DFT results

- TlO(OH) (Pmn21): HSE computed least direct gap 1.17 eV, computed band gap with spin-orbit coupling 1.14 eV
- NaSmO2 (R-3m): HSE (remark: 4f levels left out) computed least direct gap 5.68 eV, computed band gap with spin-orbit coupling 5.62 eV
- AgZn2O(BO3) (P21/c): HSEsol computed least direct gap 2.65 eV, computed band gap with spin-orbit coupling 2.59 eV, density 4.80 g/cm³, energy above competing phases 86 meV/atom
- PbGa4O7 (C2/c): HSE computed least direct gap 4.35 eV
- BaCu2O2 (I41/amd): HSE computed least direct gap 2.58 eV
- Ca2Fe2O5 (Ima2): HSE computed least direct gap 3.36 eV, density 4.05 g/cm³, energy above competing phases -37 meV/atom; vs measured: Ca2Fe2O5 (Pnma): density = 4.026 g/cm³ (X-ray density, X-ray diffraction)
- PbIn4Te7 (Pmn21): HSE computed least direct gap 2.20 eV, computed band gap with spin-orbit coupling 1.83 eV
- Li7VAs4 (C2/c): HSE computed least direct gap 1.82 eV, computed band gap with spin-orbit coupling 1.67 eV
- gamma-CuBr (F-43m): HSE computed least direct gap 2.16 eV, computed band gap with spin-orbit coupling 2.10 eV, density 5.05 g/cm³, energy above competing phases -114 meV/atom; vs measured: band gap = 3.0 eV (approximate), band gap = 3.08 eV (direct), density = 5.05 g/cm³
- Cu2In2Te3S (C2): HSE computed least direct gap 0.99 eV, computed band gap with spin-orbit coupling 0.82 eV
- α-Ga4GeO8 (C2/m): HSE computed least direct gap 4.27 eV, computed band gap with spin-orbit coupling 4.25 eV, density 5.64 g/cm³, energy above competing phases -5 meV/atom
- ordered Ga0.75Al0.25P (P-43m): HSE computed least direct gap 2.30 eV, computed band gap with spin-orbit coupling 2.25 eV
- La3BeAlS7 (P63): HSE computed least direct gap 3.27 eV, computed band gap with spin-orbit coupling 2.99 eV
- LiHoO2 (P21/c): HSE (remark: 4f levels left out) computed least direct gap 5.71 eV
- chalcopyrite AgAlTe2: HSE computed least direct gap 2.12 eV; vs measured: band gap = 2.3 eV
- BaSBr (P21/c): HSE computed least direct gap 3.16 eV
- RbSbSe2 (C2/c): HSE computed least direct gap 2.11 eV, computed band gap with spin-orbit coupling 1.98 eV
- ordered Hg0.2Cd0.8S (R3m): HSE06+D3 computed least direct gap 1.58 eV, computed band gap with spin-orbit coupling 1.57 eV, density 5.48 g/cm³, energy above competing phases 4 meV/atom; vs measured: Hg0.2Cd0.8S (phase not stated): density = 5.492 g/cm³ (orthorhombic, X-ray density from lattice parameters)
- Ca3Bi2Ge3O12 (P21/m): HSE computed least direct gap 4.60 eV, computed band gap with spin-orbit coupling 4.12 eV, density 5.20 g/cm³, energy above competing phases 40 meV/atom
- ZnIn2SnO6 (Ibca): HSE computed least direct gap 2.65 eV
- MgC20N2F28 (P-1): HSE computed least direct gap 5.09 eV
- Fr3Sb2Cl9 (Pnma): HSE computed least direct gap 3.04 eV
- (C6H13N2)(H2AsO4)·H2O (P-1): HSE computed least direct gap 5.61 eV, computed band gap with spin-orbit coupling 5.59 eV
- Pr3Si2S8Cl (C2/c): HSE (remark: 4f levels left out) computed least direct gap 3.79 eV, computed band gap with spin-orbit coupling 3.73 eV
- CdIn2SiSb4 (I-42m): HSE06+D3 computed least direct gap 0.93 eV, computed band gap with spin-orbit coupling 0.71 eV, density 5.73 g/cm³, energy above competing phases 58 meV/atom
- CaSn4Te5 (R-3m): HSE computed least direct gap 0.57 eV, computed band gap with spin-orbit coupling 0.34 eV
- K2SrZn2O4 (Pnna): HSE computed least direct gap 3.77 eV, computed band gap with spin-orbit coupling 3.76 eV
- SrCa2O3 (Immm): HSE computed least direct gap 5.16 eV
- GdAsTe (Pnma): HSE computed least direct gap 0.56 eV
- Mg2Cd3TeS4 (I-4m2): HSE computed least direct gap 1.91 eV, computed band gap with spin-orbit coupling 1.68 eV
- Pb2O3 (P21/c): HSE computed least direct gap 2.18 eV
- Mn7As10O18Br8 (P-1): r²SCAN+U+rVV10 computed least direct gap 2.44 eV